Within r2SCAN+rVV10, CuNiTe2 (space group P-4m2) (remark: metallic, and in good metals electrons carry most of the heat) is found to have a bulk over shear modulus of 2.17, a longitudinal sound speed of 2.97 km/s, a transverse sound speed of 1.59 km/s, a mean sound speed of 1.77 km/s, a Debye temperature of 190 K and a minimum lattice thermal conductivity of 0.44 W/(m K).
tetragonal MgZr$_2$Mn (space group P4/mmm) was studied in r2SCAN (remark: metallic, and in good metals electrons carry most of the heat), where its bulk over shear modulus equals 1.69, its longitudinal sound speed equals 4.92 km/s, its transverse sound speed equals 2.83 km/s, its mean sound speed equals 3.14 km/s, its Debye temperature equals 339 K and its minimum lattice thermal conductivity equals 0.77 W/(m K).
cubic Nb$_6$RhPd (space group Pm$\bar{3}$) was studied in r2SCAN (remark: metallic, and in good metals electrons carry most of the heat), where its bulk over shear modulus equals 2.43, its longitudinal sound speed equals 5.84 km/s, its transverse sound speed equals 3.01 km/s, its mean sound speed equals 3.37 km/s, its Debye temperature equals 389 K and its minimum lattice thermal conductivity equals 0.99 W/(m K).
orthorhombic Mg$_2$ZnF$_6$ (space group Pnnm) was studied in r2SCAN, where its bulk over shear modulus equals 1.87, its longitudinal sound speed equals 5.75 km/s, its transverse sound speed equals 3.22 km/s, its mean sound speed equals 3.58 km/s, its Debye temperature equals 472 K and its minimum lattice thermal conductivity equals 1.3 W/(m K).
Within r2SCAN, hexagonal FeRh$_3$ (space group P6$_3$/mmc) (remark: metallic, and in good metals electrons carry most of the heat) is found to have a bulk over shear modulus of 2.30, a longitudinal sound speed of 5.85 km/s, a transverse sound speed of 3.07 km/s, a mean sound speed of 3.43 km/s, a Debye temperature of 429 K and a minimum lattice thermal conductivity of 1.2 W/(m K).
Within r2SCAN+rVV10, monoclinic KSe$_3$ (space group C2) is found to have a bulk over shear modulus of 2.51, a longitudinal sound speed of 2.39 km/s, a transverse sound speed of 1.22 km/s, a mean sound speed of 1.36 km/s, a Debye temperature of 130 K and a minimum lattice thermal conductivity of 0.28 W/(m K).
triclinic C$_{18}$H$_{14}$Cl$_4$N$_2$O$_6$ (space group P$\bar{1}$) was studied in r2SCAN+rVV10, where its bulk over shear modulus equals 2.93, its longitudinal sound speed equals 4.04 km/s, its transverse sound speed equals 1.96 km/s, its mean sound speed equals 2.20 km/s, its Debye temperature equals 296 K and its minimum lattice thermal conductivity equals 0.91 W/(m K).
Within r2SCAN+rVV10, wurtzite CdSe (space group P63mc) is found to have a bulk over shear modulus of 3.84, a longitudinal sound speed of 3.60 km/s, a transverse sound speed of 1.58 km/s, a mean sound speed of 1.79 km/s, a Debye temperature of 175 K and a minimum lattice thermal conductivity of 0.40 W/(m K). In experiments on CdSe (P63mc), the longitudinal speed of sound is 3.86 km/s (300 K), the transverse speed of sound is 1540 m/s (hexagonal, class 6mm, piezoelectrically stiffened shear mode v4D), the mean speed of sound is 1.831 km/s (polycrystal, 295 K, ultrasonic pulse-echo) and the Debye temperature is 181.7 K (at 0 K).
Within r2SCAN, tetragonal MnFe$_4$SiB$_2$ (space group I4/mcm) (remark: metallic, and in good metals electrons carry most of the heat) is found to have a bulk over shear modulus of 1.62, a longitudinal sound speed of 7.39 km/s, a transverse sound speed of 4.30 km/s, a mean sound speed of 4.77 km/s, a Debye temperature of 662 K and a minimum lattice thermal conductivity of 1.9 W/(m K).
Within r2SCAN+U, triclinic SrVO$_3$ (space group P$\bar{1}$) is found to have a bulk over shear modulus of 2.23, a longitudinal sound speed of 5.07 km/s, a transverse sound speed of 2.69 km/s, a mean sound speed of 3.00 km/s, a Debye temperature of 367 K and a minimum lattice thermal conductivity of 0.98 W/(m K).
Within r2SCAN, orthorhombic Ba$_3$Ag$_4$In$_4$ (space group Immm) (remark: metallic, and in good metals electrons carry most of the heat) is found to have a bulk over shear modulus of 3.15, a longitudinal sound speed of 2.93 km/s, a transverse sound speed of 1.39 km/s, a mean sound speed of 1.56 km/s, a Debye temperature of 149 K and a minimum lattice thermal conductivity of 0.33 W/(m K).
tetragonal FeNi$_4$Zn$_5$ (space group P4/mmm) was studied in r2SCAN (remark: metallic, and in good metals electrons carry most of the heat), where its bulk over shear modulus equals 2.36, its longitudinal sound speed equals 5.36 km/s, its transverse sound speed equals 2.79 km/s, its mean sound speed equals 3.12 km/s, its Debye temperature equals 409 K and its minimum lattice thermal conductivity equals 1.2 W/(m K).
Within r2SCAN, tetragonal Ni$_4$Rh$_4$Cu (space group I4/mmm) (remark: metallic, and in good metals electrons carry most of the heat) is found to have a bulk over shear modulus of 2.23, a longitudinal sound speed of 5.71 km/s, a transverse sound speed of 3.02 km/s, a mean sound speed of 3.38 km/s, a Debye temperature of 436 K and a minimum lattice thermal conductivity of 1.2 W/(m K).
Within r2SCAN, monoclinic Sc$_5$SbSe$_5$ (space group C2/m) (remark: metallic, and in good metals electrons carry most of the heat) is found to have a bulk over shear modulus of 1.51, a longitudinal sound speed of 5.17 km/s, a transverse sound speed of 3.07 km/s, a mean sound speed of 3.40 km/s, a Debye temperature of 356 K and a minimum lattice thermal conductivity of 0.78 W/(m K).
Within r2SCAN, cubic Ca$_2$TiSiO$_6$ (space group Fm$\bar{3}$m) is found to have a bulk over shear modulus of 1.57, a longitudinal sound speed of 9.90 km/s, a transverse sound speed of 5.81 km/s, a mean sound speed of 6.44 km/s, a Debye temperature of 884 K and a minimum lattice thermal conductivity of 2.5 W/(m K).
rhombohedral CaBiO$_3$ (space group R3) was studied in r2SCAN, where its bulk over shear modulus equals 2.19, its longitudinal sound speed equals 5.02 km/s, its transverse sound speed equals 2.67 km/s, its mean sound speed equals 2.99 km/s, its Debye temperature equals 362 K and its minimum lattice thermal conductivity equals 0.95 W/(m K).